Simulation summary

Q: What does hybrid DFT (HSE06) give for CdZnSSe (space group Pm)?
A: The theoretical largest energy gap near the Fermi level is 1.825 eV and the theoretical occupied-unoccupied gap is 1.825 eV.
When Cd0.5Zn0.5S0.5Se0.5 (wurtzite, P63mc) is measured, the band gap is 2.45 eV (film, 300 K, optical transmission).